Calculations on AuCs2H2 [I4/mmm] with r²SCAN+rVV10 yield a shear modulus G of 3 GPa and a modulus of elasticity of 8 GPa.
Calculations on PdW2Ta(201) surface [P42/mmc] with r2SCAN yield a vacuum work function of 4.42 eV.
Calculations on L21 AlMnRh2 with r2SCAN yield a formation enthalpy of -0.85 eV per atom.
With HSE06+D3, we obtain for AlZn2AgSe4 [I-4] an atomic volume of 22.9 Å^3/atom.
Calculations on Zr21Sc15B4C36 [P4mm] with r2SCAN yield a signed distance to the hull of all other phases (positive above) of 17 meV atom⁻¹, an E_coh of 7.13 eV per atom and a DOS at the Fermi level of 0.17 per eV per atom.
When Cd2CaP2 (P-3m1) is measured, the band gap is 1.58 eV (powder, photoluminescence). Calculations on Cd2CaP2 [P-3m1] with HSE06 yield a calculated minimum direct band gap of 1.65 eV and a calculated band gap in the presence of spin-orbit coupling of 1.63 eV.
Calculations on TiAlLaSrO6 [R3] with r2SCAN yield a formation enthalpy of -3.53 eV per atom.
With r2SCAN, we obtain for Pd2TlO4 [I41/a] a shear modulus G of 55 GPa and a modulus of elasticity of 146 GPa.
Calculations on Rh3Ge2(01-12) surface [P-3m1] with r2SCAN yield a vacuum work function of 4.78 eV.
With r2SCAN, we obtain for BiY3O6 [R-3] an electronic part of the relative permittivity (εel) of 4.41, a lowest optical phonon frequency at Γ of 73 1/cm and a highest zone-centre phonon wavenumber with the longitudinal-optical (LO) correction of 622 1/cm.
With r2SCAN, we obtain for GdY2In3O9 [P63cm] a bulk modulus K of 157 GPa.
In the lab, ZrS (NaCl type, Fm-3m) shows a band gap of 0 eV (a metal, no gap). With r²SCAN+rVV10, we obtain for WC-type ZrS a calculated band gap of 0.00 eV.